| Crystal | Space group | Method | Volume [Å³ per atom] | observed |
|---|---|---|---|---|
| Na$_{3}$YIn$_{2}$S$_{6}$ | C2/m | LDA | 20.6 | - |
| Zn5S3TeSe | P1 | PBEsol | 21.4 | - |
| TiNbSi$_{4}$ | Amm2 | PBE | 14.7 | - |
| SnPbSi$_{4}$C$_{5}$Ge | Cm | PET-OMat-S (machine-learned potential) | 14.1 | - |
| ordered Si$_{0.25}$Ge$_{0.75}$ | P$\bar{4}$m2 | Tersoff (force field) | 21.9 | - |
| ordered In$_{0.5}$Al$_{1.5}$BN$_{3}$ | P1 | PBE | 10.3 | - |
| Li$_{4}$Na$_{3}$AgS$_{4}$ | P$\bar{4}$3m | PBE | 19.4 | - |
| FePd | P63/mmc | PBEsol | 13.3 | - |
| MgO | Fm-3m | r2SCAN | 9.2 | volume 9.35 Å³/atom (300 K, diffraction) |
| NbN | I41md | PBE | 10.9 | NbN (Fm-3m): volume 10.57 Å³/atom (diffraction) |
| Hf4S5Se3 | Cm | rev-vdW-DF2 | 23.1 | - |
| SnPbGe$_{2}$ | Pm | LDA | 28.1 | - |
| BaSnHf$_{2}$O$_{6}$ | Amm2 | PBE | 14.7 | - |
| ordered Cd$_{0.2}$Hg$_{0.8}$Se | I$\bar{4}$m2 | PET-MAD-S 1.6 (machine-learned potential) | 29.6 | - |
| ordered Sn$_{0.25}$Ge$_{0.25}$Si$_{0.5}$O$_{2}$ | Pm | MACE-MPA-0 (machine-learned potential) | 9.5 | - |
| Rb$_{6}$IBr$_{5}$ | C2/m | PBEsol | 35.2 | - |
| ordered Sn$_{0.375}$Si$_{0.125}$Ge$_{0.5}$ | P$\bar{4}$3m | PET-OMAD-S (machine-learned potential) | 26.5 | - |
| TiSiO$_{4}$ | I4$_{1}$md | rigid-ion Morse (force field) | 9.4 | - |
| CaAsTe$_{3}$ | R$\bar{3}$ | PBE+D3(BJ) | 32.6 | - |
| SrSi$_{2}$ | I4$_{1}$/amd | MACE-MPA-0 (machine-learned potential) | 22.7 | volume 22.63 Å³/atom (diffraction) |
| rhombohedral Bi | R$\bar{3}$m | LDA | 33.6 | volume 34.99 Å³/atom (4 K, diffraction) |
| MnFe2O4 | Fd-3m | PBEsol | 9.6 | volume 10.96 Å³/atom (diffraction) |
| MoS$_{2}$ | Cm | PBE+D3(BJ) | 17.2 | MoS2 (R3m): volume 17.73 Å³/atom (diffraction) |
| AlInGa2Sb4 | P-42m | PBEsol | 30.2 | - |
| IrPtSi$_{2}$ | Pmn2$_{1}$ | PET-OMat-S (machine-learned potential) | 14.9 | - |
| Hf$_{3}$W$_{3}$C$_{2}$N$_{4}$ | P321 | r2SCAN | 11.1 | - |
| Hf$_{3}$CN$_{2}$ | I4/mmm | r2SCAN | 11.9 | - |
| ordered Cd$_{0.5}$Zn$_{0.5}$Se | Pmn2$_{1}$ | PET-MAD-S 1.6 (machine-learned potential) | 25.6 | - |
| InPbAl$_{4}$ | P2/m | MACE-MPA-0 (machine-learned potential) | 21.6 | - |
| AlSb | F$\bar{4}$3m | SevenNet-l3i5 (machine-learned potential) | 30.3 | volume 28.86 Å³/atom (diffraction) |
| AgP$_{2}$BiSe$_{6}$ | R$\bar{3}$ | r2SCAN+rVV10 | 25.7 | volume 25.30 Å³/atom (293 K, diffraction) |
| PdTeS | Pca2$_{1}$ | PBEsol | 21.4 | - |